{"formula": "BiS2", "sg": "C2/m", "observed": "band gap 1.1 eV (monoclinic high-pressure phase, powder, UV-Vis-NIR spectroscopy)", "xc": "QSGW with the vertex", "fundamental gap from vertex-corrected quasiparticle self-consistent GW [eV]": 1.76, "minimum vertical gap Eg,dir at the vertex-corrected QSGW level [eV]": 1.99}
{"formula": "Sr4Al6O12Te", "sg": "I-43m", "xc": "QSGW with the vertex", "fundamental gap from vertex-corrected quasiparticle self-consistent GW [eV]": 5.56, "minimum vertical gap Eg,dir at the vertex-corrected QSGW level [eV]": 5.58}
{"formula": "yttrium scandium nitride (YSc₅N₆)", "sg": "C2/m", "xc": "QSGW with the vertex", "fundamental gap from vertex-corrected quasiparticle self-consistent GW [eV]": 1.28, "minimum vertical gap Eg,dir at the vertex-corrected QSGW level [eV]": 2.13}
{"formula": "chalcopyrite silver gallium ditelluride", "observed": "band gap 1.32 eV (chalcopyrite, 300 K), band gap 1.31 eV (chalcopyrite, 300 K, direct)", "xc": "QSGW with the vertex", "fundamental gap from vertex-corrected quasiparticle self-consistent GW [eV]": 1.50, "minimum vertical gap Eg,dir at the vertex-corrected QSGW level [eV]": 1.50}
{"formula": "Sr2GaSnN", "sg": "P21/m", "xc": "QSGW with the vertex", "fundamental gap from vertex-corrected quasiparticle self-consistent GW [eV]": 0.38, "minimum vertical gap Eg,dir at the vertex-corrected QSGW level [eV]": 1.17}
{"formula": "antiperovskite trisodium oxybromide", "xc": "QSGW with the vertex", "fundamental gap from vertex-corrected quasiparticle self-consistent GW [eV]": 5.59, "minimum vertical gap Eg,dir at the vertex-corrected QSGW level [eV]": 5.59}
{"formula": "B1 burnt lime", "observed": "band gap 7.09 eV (rock-salt), smallest direct gap 6.88 eV (NaCl structure, 2 K, at X)", "xc": "QSGW with the vertex", "fundamental gap from vertex-corrected quasiparticle self-consistent GW [eV]": 7.34, "minimum vertical gap Eg,dir at the vertex-corrected QSGW level [eV]": 7.71}
{"formula": "LaScSe3", "sg": "Pnma", "xc": "QSGW with the vertex", "fundamental gap from vertex-corrected quasiparticle self-consistent GW [eV]": 0.98, "minimum vertical gap Eg,dir at the vertex-corrected QSGW level [eV]": 0.98}
{"formula": "LiCdBO3", "sg": "P-1", "xc": "QSGW with the vertex", "fundamental gap from vertex-corrected quasiparticle self-consistent GW [eV]": 6.20, "minimum vertical gap Eg,dir at the vertex-corrected QSGW level [eV]": 6.20}
{"formula": "ZB indium monophosphide", "observed": "band gap 1.34 eV (zinc blende, 300 K), band gap 1.34 eV (zincblende, 300 K, direct)", "xc": "QSGW with the vertex", "fundamental gap from vertex-corrected quasiparticle self-consistent GW [eV]": 1.46, "minimum vertical gap Eg,dir at the vertex-corrected QSGW level [eV]": 1.46}
{"formula": "beta-dialuminium titanium pentaoxide", "xc": "QSGW with the vertex", "fundamental gap from vertex-corrected quasiparticle self-consistent GW [eV]": 6.43, "minimum vertical gap Eg,dir at the vertex-corrected QSGW level [eV]": 6.65}
{"formula": "Ag2CdSiS4", "sg": "Pc", "observed": "Ag2CdSiS4 (Pmn21): band gap 2.56 eV (powder, diffuse reflectance)", "xc": "QSGW with the vertex", "fundamental gap from vertex-corrected quasiparticle self-consistent GW [eV]": 3.05, "minimum vertical gap Eg,dir at the vertex-corrected QSGW level [eV]": 3.12}
{"formula": "tin niobium oxide (SnNbO₄)", "sg": "Cm", "xc": "QSGW with the vertex", "fundamental gap from vertex-corrected quasiparticle self-consistent GW [eV]": 2.75, "minimum vertical gap Eg,dir at the vertex-corrected QSGW level [eV]": 3.18}
{"formula": "Cd2ZnS3", "sg": "Imm2", "xc": "QSGW with the vertex", "fundamental gap from vertex-corrected quasiparticle self-consistent GW [eV]": 2.88, "minimum vertical gap Eg,dir at the vertex-corrected QSGW level [eV]": 2.88}
{"formula": "CsAsSe₃", "sg": "P2₁", "xc": "QSGW with the vertex", "fundamental gap from vertex-corrected quasiparticle self-consistent GW [eV]": 2.70, "minimum vertical gap Eg,dir at the vertex-corrected QSGW level [eV]": 2.70}
{"formula": "calcium mercury nitride (Ca₂HgN₂)", "sg": "I4/mmm", "xc": "QSGW with the vertex", "fundamental gap from vertex-corrected quasiparticle self-consistent GW [eV]": 1.45, "minimum vertical gap Eg,dir at the vertex-corrected QSGW level [eV]": 2.33}
{"formula": "Ga₂Te₃ (gallium sesquitelluride)", "sg": "Cc", "observed": "Ga2Te3 (sphalerite type, F-43m): band gap 1.1 eV", "xc": "QSGW with the vertex", "fundamental gap from vertex-corrected quasiparticle self-consistent GW [eV]": 1.67, "minimum vertical gap Eg,dir at the vertex-corrected QSGW level [eV]": 1.88}
{"formula": "CaCd₂Se₂S", "sg": "Cmc2₁", "xc": "QSGW with the vertex", "fundamental gap from vertex-corrected quasiparticle self-consistent GW [eV]": 3.33, "minimum vertical gap Eg,dir at the vertex-corrected QSGW level [eV]": 3.33}
{"formula": "Sr₂OTe", "sg": "P4/nmm", "xc": "QSGW with the vertex", "fundamental gap from vertex-corrected quasiparticle self-consistent GW [eV]": 3.99, "minimum vertical gap Eg,dir at the vertex-corrected QSGW level [eV]": 3.99}
{"formula": "Rb₂O₂ (dirubidium peroxide)", "sg": "Immm", "xc": "QSGW with the vertex", "fundamental gap from vertex-corrected quasiparticle self-consistent GW [eV]": 5.49, "minimum vertical gap Eg,dir at the vertex-corrected QSGW level [eV]": 5.61}
{"formula": "C₅H₇ON₃S·3H₂O", "sg": "P-1", "xc": "QSGW with the vertex", "fundamental gap from vertex-corrected quasiparticle self-consistent GW [eV]": 6.17, "minimum vertical gap Eg,dir at the vertex-corrected QSGW level [eV]": 6.33}